Simulation summary

According to PBE, orthorhombic AgCuHgI4 in P222, orthorhombic has a cell length a of 6.276 Å, a lattice parameter b of 6.421 Å, a unit cell dimension c of 6.537 Å, a ρ of 5.545 g/cm3, a mean distance to the closest neighbouring atom of 2.703 Å and a shortest Ag–neighbor distance in the first coordination shell of 2.860 Å.
At the PBE level, orthorhombic ZrSnHf2Si4O16 in Immm, orthorhombic (-1.2% biaxial strain in the (001) plane) shows a cell length a of 6.316 Å, a lattice parameter b of 6.489 Å, a unit cell dimension c of 11.99 Å, a ρ of 6.320 g/cm3, a mean distance to the closest neighbouring atom of 1.848 Å and a shortest Hf–neighbor distance in the first coordination shell of 2.042 Å.
At the PBE+D3(BJ) level, α-BeI2 in Ibam, orthorhombic (+1.6% uniaxial strain along [001]) shows a cell length a of 5.951 Å, a lattice parameter b of 11.19 Å, a unit cell dimension c of 6.072 Å, a ρ of 4.318 g/cm3, a mean distance to the closest neighbouring atom of 2.422 Å and a shortest I–neighbor distance in the first coordination shell of 2.422 Å. Experimentally, BeI2 (Ibam) has a = 6.025, b = 11.316, c = 6.035 Å (diffraction, on the paper's own axes). Experimentally, unstrained BeI2 (orthorhombic, Ibam) has a density of 4.325 g/cm³ (298 K).
At the PBE level, hexagonal ordered Ni2Ge0.5Si0.5 in P-6m2, hexagonal (at 3 GPa) shows a cell length a of 3.952 Å, a unit cell dimension c of 5.016 Å, a ρ of 8.210 g/cm3, a mean distance to the closest neighbouring atom of 2.342 Å, a shortest Ge–neighbor distance in the first coordination shell of 2.282 Å and a longest Ge–X distance (X = first-shell neighbor) of 2.615 Å.